Computed values

α-mercury sulfide(10-10) surface, 8.3 Å film; LDA; electron affinity 4.82 eV
CdZnP2S6 [#5], sheet, 1 layer; LDA; electron affinity 4.26 eV
Y2Si3N4O3 [P-421m], (100) surface, 3.8 Å film; HSE06@PBE; electron affinity 2.12 eV
Hg2SeTe(110) surface [#26], 11.6 Å film; r²SCAN+rVV10; electron affinity 4.68 eV
Ga2AlP2As(11-20) surface [#156], 7.8 Å film; PBE+D3; electron affinity 4.07 eV
ZnCd3Se4 [#121], sheet, 5 layers; LDA; electron affinity 5.08 eV
vacancy-ordered double perovskite cesium hexachlorostannate(110) surface, 3.7 Å film; GGA-PBEsol; electron affinity 3.87 eV
alpha-LiGaO2 [R-3m], (11-20) surface, 4.3 Å film; HSE06@PBE; electron affinity 3.02 eV
Hg2GeO4 [Fddd], sheet, 2 layers; HSE06@PBE; electron affinity 4.27 eV
Sc2AlN3 [I4/mmm], (001) surface, 13.1 Å film; PW91; electron affinity 2.94 eV
titanium dioxide(B), (001) surface plane, 19.0 Å film; LAK; electron affinity 4.30 eV; vs lab value: TiO2 (rutile, P42/mnm): electron affinity = 4 eV (single crystal, derived from Au barrier height, assuming effective mass 9 m0, Au Schottky barrier)
Sn2GeSi [R3m], (11-20) surface, 6.3 Å film, hydrogen-capped; PBE+D3(BJ); electron affinity 3.37 eV
wurtzite cadmium sulfide(11-20) surface [#186], 6.3 Å film; PBE0@PBE; electron affinity 3.53 eV; vs lab value: CdS (P63mc): electron affinity = 4.5 eV (n-type)
InBi [F-43m], (110) surface, 11.8 Å film; LDA; electron affinity 4.26 eV
zirconium titanate(001) surface [#4], 5.1 Å film; vdW-DF-C09; electron affinity 1.76 eV
BN [P-6m2], sheet, 1 layer; GGA-PBEsol; electron affinity 1.45 eV; vs lab value: BN (cubic, F-43m): electron affinity = -0.3 eV
zinc blende ZnSe(110) surface [#216], 12.0 Å film; GGA-PBEsol; electron affinity 3.95 eV; vs lab value: electron affinity = 4.12 eV ((110) face, photoemission ionisation energy minus band gap)
strontium sulfide, (110) film, about 8 Å thick, with Sn for the outermost Sr; HSE06@PBE; electron affinity 3.89 eV
LaSO(110) surface [#64], 8.0 Å film; GGA-PBEsol; electron affinity 1.75 eV
diamond-cubic germanium(001) surface, 5.8 Å film, hydrogen-capped; LDA; electron affinity 3.34 eV
SrPbF4 [R-3m], (11-20) surface, 8.3 Å film; RPBE+D3; electron affinity 1.12 eV
MgZnSn6O8, sheet; HSE06@PBE (remark: doubtful); electron affinity 2.52 eV
tetragonal γ-lithium aluminate(001) surface, 4.7 Å film; HSE06@PBE; electron affinity 2.27 eV
MoSeTe [#156], sheet, 2 layers; HSE06@PBE (remark: doubtful); electron affinity 4.40 eV
zinc-blende AlP [F-43m], (110) surface, 13.5 Å film; HSE; electron affinity 4.38 eV
MgZn3S3Se(010) surface [#8], 7.8 Å film; GGA-PBEsol; electron affinity 3.53 eV
B1 rubidium chloride(001) surface, 16.3 Å film; PBE+D3(BJ); electron affinity 1.18 eV; vs lab value: RbCl (Fm-3m): electron affinity = 0.5 eV (film, photoelectric yield with synchrotron radiation)
zinc blende gallium phosphide(110) surface, 7.8 Å film; GGA-PBEsol; electron affinity 4.03 eV; vs lab value: electron affinity = 3.45 eV (single crystal, (110) face, cleaved surface, approximate preliminary value, photoemission)
zircon-type lanthanum vanadate(110) surface, 10.5 Å film; HSE; electron affinity 3.81 eV
delafossite AgInO2 [R-3m], (11-20) surface, 6.6 Å film; GGA-PBEsol; electron affinity 4.65 eV
WMoS2Se2 [#8], sheet, 2 layers; PBE+D3(BJ) (remark: doubtful); electron affinity 4.06 eV
rutile-type silica(100) surface, 18.9 Å film; LAK; electron affinity 3.59 eV; vs lab value: SiO2 (amorphous): electron affinity = 0.9 eV (298 K)